yttrium hafnium antimonide YHfSb (P4/nmm) by HSE06 -> DOS within ~0.2 eV of E_F 0.630 states/eV per atom
zirconium sulfide ZrS (P4/nmm), -1% biaxial strain in the (001) plane by LDA -> atomic volume 16.8 Å3/atom; vs measured: unstrained ZrS (P4/nmm): volume = 19.88 Å³/atom (diffraction)
Rb2ScInI4Br2 (P-1) by r²SCAN -> highest Γ-point phonon frequency of the simulation cell 238.4 cm⁻¹, energy of mixing ΔE_mix (reference states: Rb2ScInI6 and Rb2ScInBr6, both in space group R-3) -8.207 meV per atom
TaGeSi (I4mm) by BEEF-vdW -> computed E_g 0.00 eV; vs measured: TaGeSi (phase not stated): band gap = 0 eV (metallic, no gap)